Simulation summary

PW91 gives scandium indium nitride (ScInN$_2$) [No. 156] a m$_e$* of 0.20 m_0. rSCAN gives wurtzite BP(10-10) surface (11.0 Å slab) (remark: doubtful: it includes the strain energy of another functional's geometry) a surface energy σ of 1.6 J/m². r²SCAN gives the (11-20) surface of PbZnS2 [R3m] (3.9 Å film) a surface energy σ of 0.3 J/m². PBE0@PBE gives a sheet of Hf2ZrS2Se4 [Cm] (2 layers) an ionisation energy of 6.4 eV. MACE-MPA-0 (machine-learned potential) gives Pb$_2$SSe(100) surface [No. 31] (6.4 Å slab) a surface energy σ of 0.4 J/m². GGA-PBEsol gives WGeSi(110) surface [No. 107] (6.9 Å slab) an electronic density of states near the Fermi level (within about 0.2 eV) of 0.669 states/eV per atom. HSE06@PBE predicts that the (110) surface of zinc-blende GaN [F-43m] (8.0 Å film) has a CBM depth below vacuum of 4.1 eV. Experiment gives GaN (P63mc) an electron affinity of 4.11 eV. SCAN gives V3Sb2 [R-3m] an electronic density of states near the Fermi level (within about 0.4 eV) of 0.706 states/eV per atom. MACE-MPA-0+D3(BJ) (machine-learned potential) gives indium gallium selenide (InGaSe$_2$) [No. 164] a lowest optical-branch frequency at the BZ center (negative for an imaginary mode) of 20.52 cm-1. PET-MAD-S 1.6 (machine-learned potential) predicts that Sn incorporated on the Bi sublattice (site 2 of 2) in lead bismuth telluride (Pb$_2$Bi$_2$Te$_5$) [No. 8] (1 in every 8 substituted) has an energy of substitution of 0.0 eV. rVV10 gives Ag [Fm-3m] an electronic density of states near the Fermi level (within about 0.2 eV) of 0.261 states/eV per atom and a Fermi velocity averaged over the Fermi surface of 14.28 10⁵ m/s. HSE gives SiSn(100) surface [No. 51] (H-capped slab of thickness 8.3 Å) an ionisation energy of 4.9 eV. PET-OMat-S (machine-learned potential) gives ZnCd$_4$S$_4$Te [No. 119] an average volume per atom of 27 A^3/atom. GGA-PBEsol gives Pb$_2$LaNbS$_3$O$_3$ [No. 25] an average volume per atom of 25 A^3/atom. r2SCAN+rVV10 gives Ta$_2$NbC$_2$Si(110) surface [No. 107] (6.6 Å slab) a calculated electronic band gap of 0.0 eV. r²SCAN gives Pb incorporated on the Sb sublattice in a sheet of BiSbSe$_2$Te (1 in every 7 substituted) (remark: doubtful) a vacuum work function of 5.3 eV. PBE+D3(BJ) predicts that a sheet of InGaS2 [P63mc] (2 layers) has a ⟨d$_{NN}$⟩ of 2.443 Å, a separation of the outermost nuclei along the surface normal of 12.90 Å and a mean interlayer spacing ⟨d⟩ of 7.952 Å. PBEsol+D3 gives Al incorporated on the Zn sublattice (site 2 of 2) in magnesium zinc oxide (MgZn$_4$O$_5$) [No. 119] (25% Al substitution) a calculated largest energy gap near the Fermi level of 0.829 eV and a calculated HOMO-LUMO gap of 0.000 eV. Experiment gives Mg0.2Zn0.8O (wurtzite, P63mc) a band gap of 3.58 eV (film, 300 K, UV-Vis transmittance and reflectance). GGA-PBE gives a (001) surface slab of Fe-Co compound Fe$_2$Co (~12 Å thick ({110} of the parent cubic lattice), outermost Fe replaced by Ru) an electronic density of states near the Fermi level (within about 0.2 eV) of 1.422 states/eV per atom, a near-E$_F$ spin polarization of -23.76 % and a largest atomic spin magnetic moment of 2.509 μB. GGA-PBE predicts that the (10-10) surface plane of Fe-Pd compound FePd [No. 166] (6.3 Å slab) has a surface energy σ of 1.6 J/m². GGA-PBE gives the (010) surface of GaAl3N4 [Cm] (4.7 Å film) a ⟨d$_{NN}$⟩ of 1.841 Å, a distance between the top and bottom atomic planes of the slab of 3.242 Å and a minimum atomic pair distance r$_{min}$ of 1.800 Å. GGA-PBEsol gives Nb substituting for Ta in TaMoS2Se2 [P-6m2] (1 in 4) (remark: doubtful: it includes the strain energy of another functional's geometry) an energy of substitution of 0.0 eV. HSE06@PBE predicts that In$_3$P$_2$As(11-20) surface [No. 156] (4.2 Å slab) has a calculated electronic band gap of 2.3 eV. revPBE gives the (010) surface plane of scandium gallium nitride (Sc$_2$GaN$_3$) [No. 71] (4.5 Å slab) a CBM depth below vacuum of 2.5 eV. r2SCAN+rVV10 predicts that the (11-20) surface plane of zinc mercury telluride (ZnHgTe$_2$) [No. 160] (11.3 Å slab) has a surface energy σ of 0.3 J/m². rev-vdW-DF2 predicts that a two-dimensional crystal of WMoS$_3$Se [No. 8] (3-layer-thick film) (remark: doubtful) has an ionisation energy of 5.8 eV. PET-OMat-S (machine-learned potential) gives a neutral C vacancy (site 1 of 3) in LiBC5 [Amm2] (28-atom cell, from the pure elements) an energy of formation of 6.5 eV. PET-MAD-S 1.6 (machine-learned potential) predicts that Al$_4$SbAs$_3$ [No. 215] has an average volume per atom of 25 A^3/atom. GGA-PBEsol gives LiNbO3-type LiTaO$_3$ a lattice parameter a of 5.128 Å, a length of lattice vector c of 13.74 Å, a crystal density of 7.512 g/cm3, a ⟨d$_{NN}$⟩ of 1.935 Å and a minimum atomic pair distance r$_{min}$ of 1.910 Å. When it is measured, a = 5.155, c = 13.784 Å (undoped, melt Li/Ta 0.951, powder X-ray diffraction) and the density is 7.5 g/cm³ (single crystal). GGA-PBEsol gives a neutral In interstitial in ScInNb2O8 [P2] (24-atom cell, from the pure elements) an energy of formation of 5.0 eV. LDA predicts that a neutral O vacancy defect (site 1 of 3) in GeSi$_3$O$_8$ [No. 65] (pure-element reservoirs, 24-atom supercell) (remark: doubtful: it includes the strain energy of another functional's geometry) has an energy of formation of 6.0 eV. r²SCAN gives Pb incorporated on the In sublattice in Heusler LuAu$_2$In (1 in every 8 substituted) an energy of substitution of 0.7 eV.